Calculated properties

| formula | space group | theory | remark | result | experiment |
|---|---|---|---|---|---|
| CaCu3Ga2 | P6/mmm | r2SCAN | - | incompressibility 93 GPa | - |
| CsSmO2 | P63/mmc | HSE06 | 4f levels left out | computed E_g (direct) 4.36 eV | - |
| HfTi2Ge | Cmcm | r2SCAN | - | formation energy per atom -0.57 eV atom⁻¹ | - |
| Cu2CdSiTeS3 | Cm | r2SCAN | - | high-frequency dielectric constant ε_∞ (r2SCAN) 7.74 | - |
| inverse spinel Cd2SnO4 | Imma | HSE06 | - | mean atomic volume 14.0 A^3/atom | Cd2SnO4 (Pbam): volume 12.51 Å³/atom (diffraction) |
| majindeite (Mg2Mo3O8) | - | r2SCAN+U | - | formation energy per atom -2.29 eV atom⁻¹ | - |
| Ag2CdSnTe3S | Cm | r2SCAN+rVV10 | - | volumetric mass density 5.82 g/cm3; decomposition energy (negative if stable) 51 meV per atom; cohesive energy E_c 2.96 eV atom⁻¹ | - |
| P8Te3 | R-3m | r2SCAN+D4, with independent particles | - | film extinction coefficient at 248 nm 2.62; 248 nm refractive index (RI) of the film 1.59 | - |
| C40 VSi2 | - | r2SCAN | - | formation energy per atom -0.47 eV atom⁻¹ | formation enthalpy -125.52 kJ/mol, or -0.43364 eV/atom (298 K) |
| ScAl2B6 | P6/mmm | r2SCAN | - | hyperbolic bandwidth 0.00 eV; chroma in the L*a*b* color space 15; lightness index L* 65; a* (CIE 1976 L*a*b*) 11; minimum plasma frequency over polarization directions 5.64 eV; principal plasma energy ratio ħω_p,mid/ħω_p,max 0.87 | - |
| ScInF6 | R-3 | r2SCAN | - | mean atomic volume 15.3 A^3/atom | - |
| Zr5N2 (1 1 1) surface | C2/c | r2SCAN | - | work function φ 3.33 eV | - |